DFT results

Task: estimate the r²SCAN result for the Mn-Ga compound MnGa3 (space group Pm-3m).
Answer: E_form -0.04 eV per atom

Task: estimate the r²SCAN+rVV10 result for Sr5P2O2 (space group P4/mmm).
Answer: E_form -2.01 eV per atom

Task: estimate the r²SCAN+rVV10 result for PdSbO4 (space group I4_1md).
Answer: E_form -1.11 eV per atom

Task: estimate the r²SCAN result for lanthanum platinum boride (LaPt6B2) (space group R-3m).
Answer: E_form -0.73 eV per atom

Task: estimate the r²SCAN+rVV10 result for lanthanum thorium nitride (LaTh3N4) (space group Cmmm).
Answer: E_form -1.78 eV per atom

Q: What does r²SCAN give for anti-K2NiF4-type Sr4P2O?
A: The E_form is -1.78 eV per atom.

Task: estimate the r²SCAN result for Tm3Mn3Ga2Si (space group P-62m).
Answer: E_form -0.56 eV per atom

Q: What does r²SCAN give for CoSn-type iron monostannide?
A: The E_form is 0.07 eV per atom.

Q: What does r²SCAN give for rubidium aluminate (RbAlO2) (space group Fd-3m)?
A: The E_form is -2.77 eV per atom.

Q: What does r²SCAN give for the Ti-V-Fe compound Ti5VFe4 (space group P4/mmm)?
A: The E_form is -0.17 eV per atom.

Q: What does r²SCAN give for lithium protactinium sulfide (Li3PaS4) (space group P2/c)?
A: The E_form is -1.70 eV per atom.

Task: estimate the HSE06 result for ZrCaGeO5 (space group P-1).
Answer: E_form -2.84 eV per atom

Q: What does r²SCAN give for lithium tin oxide (Li4Sn3O8) (space group R-3m)?
A: The E_form is -1.97 eV per atom.

In experiments on Ba3(PO4)2 (R-3m), the formation enthalpy is -969.1 kcal/mol, or -3.233 eV/atom (crystalline).
Task: estimate the r²SCAN+rVV10 result for tribasic barium phosphate (Ba3(PO4)2) (space group R-3m).
Answer: E_form -3.22 eV per atom

Q: What does r²SCAN give for potassium calcium phosphide (KCaP) (space group P4/nmm)?
A: The E_form is -0.97 eV per atom.

Task: estimate the r²SCAN+U result for cobalt tin oxide (CoSn2O5) (space group Cmcm).
Answer: E_form -1.74 eV per atom

Q: What does r²SCAN give for barium aluminum selenide (BaAl4Se7) (space group Pc)?
A: The E_form is -1.30 eV per atom.

Task: estimate the r²SCAN result for the Sc-Co-Ga compound Sc12Co6Ga (space group Im-3).
Answer: E_form -0.22 eV per atom

Q: What does r²SCAN+rVV10 give for Cd3Se2S (space group Cc)?
A: The E_form is -0.74 eV per atom.

Task: estimate the r²SCAN result for Ta3GaSi (space group Pmc21).
Answer: E_form -0.52 eV per atom

Task: estimate the r²SCAN result for Li6Sn2O7 (space group C2/c).
Answer: E_form -2.05 eV per atom

Q: What does r²SCAN give for LaNiIrO6 (space group P312)?
A: The E_form is -1.69 eV per atom.

Task: estimate the r²SCAN result for ordered Sr0.75Ca0.25S (space group Cmmm).
Answer: E_form -2.45 eV per atom

Q: What does r²SCAN give for U2N2Se (space group P-3m1)?
A: The E_form is -1.81 eV per atom.

Q: What does PBEsol give for Hf3TiN4 (space group R-3m)?
A: The E_form is -1.87 eV per atom.

Experiment gives InP (F-43m) a formation enthalpy of -22 kcal/mol, or -0.477 eV/atom (sphalerite, 298 K).
Q: What does r²SCAN+rVV10 give for zinc-blende InP (space group F-43m)?
A: The E_form is -0.35 eV per atom.

Q: What does r²SCAN+rVV10 give for CAsON2S2F5 (space group P2_1/c)?
A: The E_form is -1.21 eV per atom.

Q: What does r²SCAN give for titanium niobium carbide (Ti3NbC2) (space group R-3m)?
A: The E_form is -0.67 eV per atom.

In experiments on Zr5Si3 (P63/mcm), the formation enthalpy is -146.7 kcal/mol (298 K).
Q: What does r²SCAN give for Mn5Si3-type Zr5Si3 (space group P6_3/mcm)?
A: The E_form is -0.87 eV per atom.

In the lab, IrGe (Pnma) shows a formation enthalpy of -66.21 kJ/mol, or -0.3431 eV/atom (direct synthesis calorimetry).
Q: What does r²SCAN give for IrGe (space group Pnma)?
A: The E_form is -0.34 eV per atom.

Q: What does r²SCAN give for strontium magnesium diphosphate (SrMgP2O7) (space group P2_1/c)?
A: The E_form is -2.90 eV per atom.

Task: estimate the r²SCANh result for SrV3O7 (space group Pmmn).
Answer: E_form -2.92 eV per atom